Simulation summary

At the HSE06+D3 level, monoclinic Zn<sub>2</sub>MoO<sub>7</sub>Te in P2<sub>1</sub> (remark: D3 may have made this false) shows a cell volume per atom of 14 Å^3/atom. Experiment gives Zn2MoO7Te (P21) a volume of 14.14 Å³/atom (293 K, diffraction).
At the PBE0 level, monoclinic VAlTe<sub>2</sub>O<sub>8</sub> in P2<sub>1</sub>/c shows a cell volume per atom of 14 Å^3/atom. When VAlTe2O8 (P21/c) is measured, the volume is 13.05 Å³/atom (298 K, diffraction).
At the DFT-LDA level, wurtzite BeO shows a cell volume per atom of 7 Å^3/atom. In experiments on BeO (P63mc), the volume is 6.90 Å³/atom (diffraction).
According to HSEsol, tetragonal terbium boride TbB<sub>4</sub> in P4/mbm has a cell volume per atom of 10 Å^3/atom. In the lab, it shows a volume of 10.22 Å³/atom (diffraction).
According to SCAN, Bi2ZnB2O7 in Pba2 has a cell volume per atom of 12 Å^3/atom. As measured, Bi2ZnB2O7 (Pba2) has a volume of 12.13 Å³/atom (293 K, diffraction).
At the RPBE level, YAB (YAl<sub>3</sub>B<sub>4</sub>O<sub>12</sub>) shows a cell volume per atom of 9 Å^3/atom. As measured, YAl3B4O12 (R32) has a volume of 9.03 Å³/atom (diffraction).
According to HSE06+D3, NaV2O4 in C2/c has a cell volume per atom of 11 Å^3/atom. In experiments on NaV2O4 (C2/c), the volume is 11.58 Å³/atom (293 K, diffraction).
At the GGA-PBEsol level, hexagonal La<sub>2</sub>O<sub>2</sub>S shows a cell volume per atom of 19 Å^3/atom. In experiments on it, the volume is 19.70 Å³/atom (diffraction).
At the GGA-PBE level, CrB-type NiB shows a cell volume per atom of 8 Å^3/atom. In the lab, NiB (Cmcm) shows a volume of 8.02 Å³/atom (diffraction).
At the PET-OMATPES (a learned potential that was trained on r²SCAN), at its own relaxed structure and not DFT's level, tetragonal KBH<sub>4</sub> in P4<sub>2</sub>/nmc shows a cell volume per atom of 12 Å^3/atom. In the lab, it shows a volume of 12.01 Å³/atom (diffraction).
At the GGA-PBE level, monoclinic Bi<sub>4</sub>O<sub>9</sub>B<sub>2</sub> in P2<sub>1</sub>/c shows a cell volume per atom of 14 Å^3/atom. Experimentally, Bi4O9B2 (P21/c) has a volume of 13.55 Å³/atom (diffraction).
According to GGA-PBEsol, Ba6SbB3S12 in P21/c has a cell volume per atom of 25 Å^3/atom. As measured, it has a volume of 25.59 Å³/atom (293 K, diffraction).
At the r²SCAN+D3 level, monoclinic lithium ytterbium tungsten oxide LiYbW<sub>2</sub>O<sub>8</sub> in P2/c shows a cell volume per atom of 12 Å^3/atom. Measurements on it find a volume of 11.82 Å³/atom (diffraction).
At the DFT-LDA level, tolbachite (CuCl<sub>2</sub>) in C2/m shows a cell volume per atom of 19 Å^3/atom. As measured, it has a volume of 21.92 Å³/atom (diffraction).
At the optB88-vdW level, AlTa<sub>4</sub>C<sub>3</sub> MAX phase shows a cell volume per atom of 13 Å^3/atom. Measurements on it find a volume of 12.64 Å³/atom (293 K, diffraction).
According to PBE0, orthorhombic lithium gallium sulfide LiGaS<sub>2</sub> in Pna2<sub>1</sub> has a cell volume per atom of 20 Å^3/atom. Measurements on it find a volume of 19.90 Å³/atom (diffraction).
According to LAK, scheelite-type WBaO<sub>4</sub> in I4<sub>1</sub>/a has a cell volume per atom of 17 Å^3/atom.
At the optB88-vdW level, pyrite CoS<sub>2</sub> shows a cell volume per atom of 14 Å^3/atom. Experiment gives it a volume of 14.16 Å³/atom (295 K, diffraction).
According to BEEF-vdW, Pb2V2O5(SeO3)2 in P-1 has a cell volume per atom of 15 Å^3/atom. Experiment gives it a volume of 14.04 Å³/atom (293 K, diffraction).
According to HSE06+D3, tetragonal silver indium telluride AgInTe<sub>2</sub> in I-42d has a cell volume per atom of 32 Å^3/atom. In the lab, it shows a volume of 33.02 Å³/atom (diffraction).
At the PBE0 level, B2 RhY in Pm-3m shows a cell volume per atom of 20 Å^3/atom. In the lab, it shows a volume of 19.77 Å³/atom (diffraction).
According to revPBE, corundum-type Nb<sub>2</sub>Co<sub>4</sub>O<sub>9</sub> has a cell volume per atom of 11 Å^3/atom. Experimentally, it has a volume of 10.96 Å³/atom (diffraction).
According to revPBE+D3, cubic SrN<sub>2</sub>O<sub>6</sub> in Pa-3 has a cell volume per atom of 14 Å^3/atom. As measured, SrN2O6 (Pa-3) has a volume of 13.29 Å³/atom (173 K, diffraction).
At the HSEsol level, calcite-type CdCO<sub>3</sub> shows a cell volume per atom of 11 Å^3/atom. Experiment gives it a volume of 11.39 Å³/atom (diffraction).